First-principles data

formula; space group; system; measured; method; result
MnCoAs; Pnma; (210) surface plane; -; r2SCAN meta-GGA; specific surface energy 1.14 J/m²
Ag2HgGeO4; Fmm2; (100) surface plane; -; r2SCAN meta-GGA; valence band maximum below the vacuum level 6.22 eV
Na2VS2F; P-3m1; -; -; r2SCAN+rVV10; K0 58 GPa
CaCu2SiTe3S; Cm; -; -; r2SCAN+rVV10; E_f -0.59 eV/atom
wolframite-type GaTaO4; -; -; band gap = 4.61 eV (powder, diffuse reflectance); HSE06 hybrid DFT; "theoretical minimum direct band gap 5.38 eV; theoretical band gap including spin-orbit coupling 5.17 eV"
K4ReO5; I4; -; -; r2SCAN meta-GGA; "density 3.98 g/cm3; energy relative to competing phases 50 meV atom⁻¹; cohesion energy 4.31 eV/atom"
Tm2Fe17C3; R-3m; (11-20) surface; -; r2SCAN meta-GGA; specific surface energy 2.21 J/m²
MnP-type WP; Pnma; -; -; the Boltzmann equation for a metal (r2SCAN, scaled by Ziman's formula, with PBEsol's spin-orbit correction); ρph(77 K) from Ziman's formula (r2SCAN, with any SOC correction) 6.29 μΩ cm
Ni5SnAs2; I4/mmm; -; -; r2SCAN+rVV10; theoretical electronic band gap 0.00 eV
MgGa2SnN4; I-42m; -; -; r2SCAN meta-GGA; "density 5.59 g/cm3; energy relative to competing phases 44 meV atom⁻¹; cohesion energy 4.26 eV/atom"
hexagonal Gd(OH)3; -; (10-10) surface plane; -; r2SCAN meta-GGA; valence band maximum below the vacuum level 5.98 eV
Lu2WO6; P212121; temperature: 300; -; r2SCAN meta-GGA; "max. principal κL (300 K, BTE, r2SCAN) 3.13 W m⁻¹ K⁻¹; directionally averaged lattice thermal conductivity κl at 300 K for a monoisotopic composition (Peierls–Boltzmann equation, r2SCAN) 3.10 W m⁻¹ K⁻¹; four-phonon scattering fraction for heat-carrying modes at 300 K from the Boltzmann transport equation with r2SCAN 4.6 %; phonon mean-free-path at a normalised accumulated thermal conductivity of 0.5 at 300 K (Peierls–Boltzmann equation, r²SCAN) 46.0 nm; a-axis lattice thermal conductivity at 300 K (r2SCAN, phonon BTE) 3.13 W m⁻¹ K⁻¹; component of the lattice thermal conductivity tensor along b at 300 K (DFT-r2SCAN, BTE) 3.01 W m⁻¹ K⁻¹"